First-principles data

At the r2SCAN meta-GGA level, Ni4Cu2Zn intermetallic (C2/m) shows a magnetic moment per atom of 0.20 μ_B/atom.
According to r2SCAN meta-GGA, CuInS2 (copper indium sulfide) (Pnma) has a m_e* of 0.12 mₑ. In experiments on CuInS2 (I-42d), the electron mass is 0.16 m_e.
According to r2SCAN meta-GGA, Mo5Al22 intermetallic (Fdd2) has a Mo 4d PDOS at E_F (states/eV/Mo atom) of 0.34 and an Al 3p PDOS at E_F (states/eV/Al atom) of 0.070.
According to r2SCAN meta-GGA, Cm2O2(SO4) (C2/c) has an absolute local spin moment on curium including SOC of 6.20 μ_B.
At the r2SCAN meta-GGA level, VCrSi4 (vanadium chromium silicide) (C2/m) shows a modulus of the chromium nuclear quadrupole coupling e²Qq/h of 11.4 MHz and a highest ν_NQR(Cr) of 5.80 MHz.
According to r2SCAN meta-GGA, CaYMg17 intermetallic (R3m) has a formation energy of -0.03 eV atom⁻¹.
At the r2SCAN meta-GGA level, Ti2NiPd9 intermetallic (P4/mmm) shows a formation energy of -0.45 eV atom⁻¹.
At the r2SCAN meta-GGA level, RhCu8Zn6 intermetallic (R-3) shows a reflectivity at 450 nm of 54 %, a reflectivity at 550 nm of 66 %, a reflectivity at 633 nm of 70 % and a reflectivity at 650 nm of 70 %.